DFT results

Compound; Space group; System; Method; Remark; Result; lab value
MoVCl6; P-31m; -; rVV10; -; magnetic moment per atom 0.45 μB/atom; -
Mg3AsH3; Pm-3m; -; DFT-PBEsol; -; ΔH_f -0.05 eV atom⁻¹; -
CeC3O6H3; R3m; +2% (0001) biaxial strain; DFT-PBEsol; -; V/N 10.4 Å^3/atom; unstrained CeC3O6H3 (R3m): volume 10.49 Å³/atom (296 K, diffraction)
Al3P2As; Imm2; -1% uniaxial deformation along [001]; DFT-PBEsol; -; "lattice constant a 3.933 Å; unit-cell parameter b 11.79 Å; c-axis lattice parameter 5.480 Å; volumetric mass density 2.847 g/cm³; average nearest-neighbor distance 2.379 Å; shortest As nearest-neighbour distance 2.437 Å"; -
GeC; P63/mmc; NiAs-type starting geometry; PET-MAD-S 1.6 (machine-learned potential); doubtful: it includes the strain energy of another functional's geometry; ΔE relative to P63/mmc 626.8 meV/atom; -
Ge2SbInTe5; P3m1; -; hybrid DFT (HSE06); -; calculated VBM–CBM gap 0.00 eV; -
Na2H2OTe; Pm; -; DFT-PBEsol; -; Na-site bond distance averaged over the first neighbor shell 2.464 Å; -
Li7TaAs4; C2/c; -; DFT (r2SCAN); doubtful; hole effective mass (harmonic mean over directions) 1.313 m_e; -